First-principles data

1. Mg₂NBr (R3m): GW (G0W0 from r²SCAN) computed E_gap 3.36 eV
2. Mg2Cd3Se5 (R-3m), +5.4% shear strain between [1-100] and [11-20]: LDA computed E_gap 0.00 eV
3. alpha-dilithium oxide, +2.25% shear, axes [001] and [110]: DSH computed E_gap 8.95 eV; vs observed: unstrained Li2O (Fm-3m): band gap = 8.0 eV
4. Cs4PdPtH4 (Cmmm): evGW@r²SCAN computed E_gap 2.73 eV
5. KHg2InSe4 (I222): HSE06 computed E_gap 2.25 eV
6. Cs₄AuHCl₂ (P2/m): HSE06 computed E_gap 3.26 eV
7. TaMo4 (R-3m): HSE06 computed E_gap 0.00 eV
8. PdSi₂P₃ (Imm2), cell parameters taken from NiSi₂P₃: HSE06 computed E_gap 0.00 eV
9. NbPt₂ (Immm): PBEsol+DMFT computed E_gap 0.00 eV
10. zinc-blende SiGe (F-43m), +3.6% uniaxial strain along [001], other dimensions held: DD-RSH-CAM computed E_gap 0.85 eV; vs observed: Si0.5Ge0.5 (alloy, amorphous): optical gap = 1.45 eV (film, hydrogenated a-Si,Ge:H, about 50 at.% Ge, glow discharge, Tauc plot)
11. GeSi₂ (P3̄m1), (0001) biaxial strain, ε_∥ = +1%, ε_⊥ = 0: r²SCANh computed E_gap 1.16 eV
12. tungsten dinitride (WN₂) (P6̄m2), (101̄0) biaxial strain, ε_∥ = +2.4%, ε_⊥ = 0: r²SCAN+SOC computed E_gap 0.68 eV
13. BiSb₃Se₄Te₂ (R3m): rVV10 computed E_gap 0.21 eV
14. YRuP (P6̄2m): HSE06 computed E_gap 0.00 eV
15. gallium(III) antimonide (GaSb), ε_biax = +1% in the (001) plane: r²SCAN computed E_gap 0.25 eV; vs observed: unstrained GaSb (zinc-blende, F-43m): band gap = 0.68 eV (direct)
16. In₂Al₅P₃As₄ (R3m): HSE06 computed E_gap 1.48 eV
17. PdSn₂ (Fm3̄m), +1.5% [001] uniaxial strain: HSE06 computed E_gap 0.00 eV; vs observed: unstrained PdSn2 (phase not stated): band gap = 0 eV (a metal, no gap)
18. In₄GaP₃As₂ (Imm2), cell parameters taken from In₄GaP₃Sb₂: HSE06 computed E_gap 0.39 eV
19. SrCuSeF (P4/nmm), +2% uniaxial strain along [110]: HISS computed E_gap 2.92 eV; vs observed: SrCuSeF (P4/nmm): optical gap = 2.8 eV (at an unstated temperature, by optical transmission, on a film)
20. rhombohedral perovskite BiAlO₃, ε_biax = +0.8% in the (112̄0) plane: optB88-vdW computed E_gap 2.59 eV
21. LiCu3TiTe4 (P-43m), +3% biaxial strain in the (111) plane: PBEsol computed E_gap 0.98 eV; vs observed: unstrained LiCu3TiTe4 (P-43m): band gap = 1.34 eV (powder, diffuse reflectance)
22. Cd₄SeSPo₂ (I4̄): HSE06 computed E_gap 0.66 eV
23. BaSrSe2O6 (R-3), +0.5% uniaxial strain along [1-100]: r²SCANh computed E_gap 5.49 eV
24. Hg6SSe5 (P3m1), on the lattice of Cd6SSe5: HISS computed E_gap 0.26 eV